DFT results

- MgLa2GeO6 (R-3), at 15 GPa: GW (G₀W₀@HSE06) calculated electronic band gap 6.70 eV
- NbVW (P3m1): MACE-MPA-0 (machine-learned potential) Hill shear modulus 67.34 GPa, E_Hill 184.5 GPa, elastic tensor component C11 310.0 GPa, elastic tensor component C12 182.7 GPa, elastic tensor component C13 205.5 GPa, elastic tensor component C33 324.7 GPa
- CdAl4As4S (No. 160), biaxial ε∥ = -1%, (10-10) plane: r2SCAN0 calculated electronic band gap 3.01 eV
- ZrAl2Ge (I4/mmm): MS-PBEl average volume per atom 17.4 Å3/atom
- HfZr2NbN4 (No. 47): PBEsol E_f -1.73 eV per atom
- InAl3P2As2 (No. 25): RS-DDH calculated electronic band gap 2.03 eV
- In2NP (No. 25): r2SCAN minimum optical phonon frequency ω_min at the Γ point (imaginary modes negative) 52.81 1/cm
- Lu3AsS2 (No. 164): PET-OMat-S (machine-learned potential) elastic tensor component C44 75.39 GPa, ν (Hill average) 0.279, longitudinal acoustic velocity (polycrystalline average) 4.241 km/s, vt (polycrystal) 2.348 km/s, Debye temperature derived from elastic moduli 283.6 K
- ZnN6 (No. 5): PBEsol (remark: without LO-TO splitting) maximum zone-center phonon frequency (no LO-TO splitting) 2220 1/cm
- B3 BeSe, at 5 GPa: DSH calculated electronic band gap 3.92 eV; vs experimental value: BeSe (adamantine, F-43m) at ambient pressure: band gap = 4.3 eV (300 K)
- Sn6S5Se (C2/m): r2SCAN average volume per atom 25.0 Å3/atom
- MgCdZn2S4 (No. 8), biaxial ε∥ = +0.8%, (001) plane: PET-OMat-S (machine-learned potential) average volume per atom 22.5 Å3/atom
- ordered Sr0.25Ca0.75Ge (No. 8): PET-OMAD-S (machine-learned potential) (remark: without LO-TO splitting) maximum zone-center phonon frequency (no LO-TO splitting) 212 1/cm
- Ti4MoAl (No. 123), same cell size and shape as V4MoAl: r2SCAN+rVV10 density of states within about 0.2 eV of the Fermi energy 1.046 states/eV per atom
- PdTe2 (Pa-3): HSE12 calculated electronic band gap 0.00 eV; vs experimental value: PdTe2 (P-3m1): band gap = 0 eV (a metal, no gap)
- LuNiGa (No. 187): AM05 average volume per atom 16.9 Å3/atom
- HfV2Al3In (Fmm2): LDA (remark: doubtful: it includes the strain energy of another functional's geometry) E_f -0.20 eV per atom
- GeGaAsTe (No. 156): r2SCAN+D3(BJ) average volume per atom 26.8 Å3/atom
- Pb2SiGe2 (No. 8): HSE06 calculated electronic band gap 0.00 eV
- CaMgS2 (No. 166): PET-MAD-S 1.6 (machine-learned potential) E_f -2.08 eV per atom
- HgZn3Se2Te2 (No. 160), +2% [1-100] uniaxial strain: Stillinger-Weber (force field) minimum optical phonon frequency ω_min at the Γ point (imaginary modes negative) 37.17 1/cm
- Fe3Ga (No. 71), +1% [010] uniaxial strain: r2SCAN magnetization M 1.92 μ_B/atom
- Hf2ZrGa3 (No. 65), biaxially strained by +2.25% in the (001) plane, cell otherwise fixed: PBEsol calculated electronic band gap 0.00 eV
- AgIr2Sn2 (No. 164): PBEsol elastic tensor component C33 263.8 GPa, elastic tensor component C44 49.10 GPa, polarization-averaged intraband plasma energy 5.728 eV, ħω_p,ab 6.363 eV, Drude plasma frequency for light polarized along c 4.177 eV, ⟨ρλ⟩ (orientational average) 10.87 10⁻¹⁶ Ω m²
- HfTaPd10 (C2/m): HSE06 E_f -0.66 eV per atom
- NiAs-type TiSe (P63/mmc), +1% biaxial strain in the (11-20) plane: r2SCAN+rVV10 density of states within about 0.2 eV of the Fermi energy 0.568 states/eV per atom, strain energy per atom 2.073 meV per atom, mean in-plane stress σ∥ (positive = tensile) 2.202 GPa
- Sc3Au2Sn3 (No. 189): AM05 E_f -0.71 eV per atom
- SrCd2Ag3 (No. 191): WC density of states within about 0.2 eV of the Fermi energy 0.318 states/eV per atom
- ZnGeN2 (No. 166): LDA calculated minimum direct band gap 0.984 eV; vs experimental value: ZnGeN2 (Pna21): band gap = 3.2 eV
- ordered Ta0.5Nb0.5Ru (No. 74): LDA (remark: doubtful: it includes the strain energy of another functional's geometry) E_f -0.23 eV per atom
- K2BaO2 (No. 164): B3PW91 calculated electronic band gap 3.78 eV
- Sn3S5Se (No. 157), biaxial ε∥ = -0.75%, (0001) plane: PET-OMAD-S+D3(BJ) (machine-learned potential) (remark: without LO-TO splitting) maximum zone-center phonon frequency (no LO-TO splitting) 331 1/cm